First-principles data

r2SCAN predicts that IrRu$_{2}$O$_{6}$ in P$\bar{3}$m1, No. 164 ((0001) in-plane biaxial strain of +0.8%) has a DOS within ~0.2 eV of E$_{F}$ of 0.332 states/eV per atom, a strain-induced change in total energy of 1.752 meV per atom and an average in-plane stress (σ$_{xx}$ + σ$_{yy}$)/2 (tensile > 0) of 3.942 GPa.
r2SCAN predicts that AlCo$_{6}$Mg$_{5}$ in Immm, No. 71 has a bulk modulus B of 82 GPa.
SG4 gives B$_{4}$NP$_{2}$As in P3m1, No. 156 a ΔE$_{f}$ of -0.12 eV per atom.
LDA+SOC gives C$_{8}$H$_{20}$AsLiO$_{4}$ in C2/c, No. 15 (pressurized to 12 GPa) a computed band-gap energy of 0.00 eV.
PBEsol gives HgSbSe$_{2}$I in C2/m, No. 12 (remark: doubtful) a CBM effective mass of 0.81 m_e.
MACE-MPA-0 (machine-learned potential) gives InCuAg$_{4}$ in F$\bar{4}$3m, No. 216 a ΔE$_{f}$ of 0.21 eV per atom.
PET-OMat-S (machine-learned potential) gives Li3Ba2SrAsSb2 in Amm2 (remark: without LO-TO splitting) a top zone-centre optical mode of 263 cm-1.
PET-MAD-S 1.6 (machine-learned potential) predicts that Ag6BiSbS4Se4 in P1 has a ΔE$_{f}$ of -0.13 eV per atom.
HSE06+D3 gives C10H9N3 in P-1 a lattice parameter along the a axis of 7.866 Å, a b of 7.921 Å, a c of 8.284 Å, a theoretical density of 1.291 g/cm^3, an average nearest-neighbor distance of 1.150 Å and a shortest N–neighbor distance in the first coordination shell of 1.157 Å. As measured, it has a = 8.008, b = 8.161, c = 8.197 Å (single crystal, 200 K, single-crystal X-ray diffraction, on the paper's own axes).
rVV10 gives ordered Mg$_{2}$SeI$_{1.5}$Br$_{0.5}$ in Cm, No. 8 a ΔE$_{f}$ of -1.38 eV per atom.
PBEsol+SOC predicts that CuMn$_{4}$Pt$_{3}$ in I4/mmm, No. 139 (pressurized to 15 GPa) has a DOS within ~0.2 eV of E$_{F}$ of 1.113 states/eV per atom, a maximum spin magnetic moment on a single atom of 2.156 μB and a magnitude of the largest atomic orbital magnetic moment of 0.052 μB.
HSE06+D3 predicts that C4Cl3CoO4Si in R3 (remark: doubtful) has a CBM effective mass of 7.67 m_e.
optB86b-vdW predicts that VGe$_{2}$ in P6$_{2}$22, No. 180 (remark: doubtful: the average over energy may be far from the value at the Fermi level itself, and can even change the other way) has a DOS within ~0.2 eV of E$_{F}$ of 0.627 states/eV per atom.
LDA predicts that Ni$_{5}$La in P6/mmm, No. 191 (in the unit cell of PuNi$_{5}$) has a net spin moment of 0.00 μ_B/atom.
LDA gives brookite TiO$_{2}$ in Pbca, No. 61 a CBM effective mass of 1.23 m_e. Measurements on TiO2 (anatase, I41/amd) find an electron mass of 1 m_e (smallest effective mass, slightly oxygen-deficient).
SOGGA11 predicts that SnCdPb$_{2}$Se$_{2}$S$_{2}$ in Pm, No. 6 ((100) in-plane biaxial strain of +1.6%) has a strain-induced change in total energy of 2.307 meV per atom and an average in-plane stress (σ$_{xx}$ + σ$_{yy}$)/2 (tensile > 0) of 1.067 GPa.